First-principles data

ZnSiN2 (R3m), +4.5% biaxial strain in the (11-20) plane, other dimensions held | DFT (PBEsol) | calculated direct band gap: 0.258 eV
cubic ZnS, 6 GPa | DFT (PBEsol) | lattice parameter a: 5.243 Å | volumetric mass density: 4.490 g/cc | average nearest-neighbor distance: 2.270 Å | minimum first-shell coordination distance d<sub>min</sub> of S: 2.270 Å | longest S–X distance (X = first-shell neighbor): 2.270 Å | volume strain ε<sub>V</sub>: -6.336 % [measured: ZnS (sphalerite, F-43m): a = 5.423 Å (containing 0.16 wt% Fe); ZnS (sphalerite, F-43m) at ambient pressure: density 4.102 g/cm³ (293 K)]
LiAlSi (F-43m), -2% biaxial strain in the (110) plane | DFT-LDA (remark: without LO-TO splitting) | maximum zone-center phonon frequency (no LO-TO splitting): 413 cm-1
ScAgO<sub>2</sub> (P6<sub>3</sub>/mmc) | DFT (PBEsol) | hole effective mass m<sub>h</sub>* harmonically averaged over directions: 1.468 mₑ
alpha-Ca | PET-OMat-S (machine-learned potential) | mean atomic volume: 42 A^3/atom [measured: volume 43.93 Å³/atom (298 K, diffraction)]
wurtzite ZnO, +1.2% (0001) biaxial strain | DFT (PBEsol) | compression modulus: 139 GPa [measured: unstrained ZnO (wurtzite, P63mc): bulk modulus 139.4 GPa]
Li2O (Fm-3m) | GW (G₀W₀@PBE) | calculated E<sub>gap</sub>: 7.4 eV [measured: band gap 8.0 eV]
TiSi<sub>2</sub>C<sub>3</sub> (I-4m2) | DFT (PBEsol) (remark: without LO-TO splitting) | maximum zone-center phonon frequency (no LO-TO splitting): 822 cm-1
beta-SiC, uniaxial [001] strain of +2%, laterally clamped | DFT (PBEsol) | m<sub>e</sub>*: 0.29 mₑ [measured: unstrained SiC (zincblende, F-43m): electron mass 0.31 m_e]
AlB<sub>2</sub>P<sub>2</sub>As (I-4m2) | r2SCAN+D4 (remark: without LO-TO splitting) | maximum zone-center phonon frequency (no LO-TO splitting): 710 cm-1
delta-Al<sub>3</sub>Ni<sub>2</sub>, 4 GPa | DFT (PBEsol) | lattice parameter a: 3.962 Å | c: 4.832 Å | volumetric mass density: 5.015 g/cc | average nearest-neighbor distance: 2.400 Å | minimum first-shell coordination distance d<sub>min</sub> of Ni: 2.393 Å | longest Ni–X distance (X = first-shell neighbor): 2.687 Å [measured: Al3Ni2 (hexagonal, P-3m1) at ambient pressure: density 4.76 g/cm³; Al3Ni2 (Al3Ni2 type, P-3m1) at ambient pressure: a = 4.036, c = 4.9 Å]
TiNiSb (F-43m) | DFT (PBEsol) | electronic density of states near the Fermi level (within about 0.2 eV): 1.203 states/eV per atom | average Fermi velocity: 2.328 10⁵ m/s | Hill-averaged shear modulus G<sub>H</sub>: 63.82 GPa | Hill-averaged Young's modulus: 166.2 GPa | elastic tensor component C<sub>11</sub>: 226.7 GPa | elastic tensor component C<sub>12</sub>: 96.32 GPa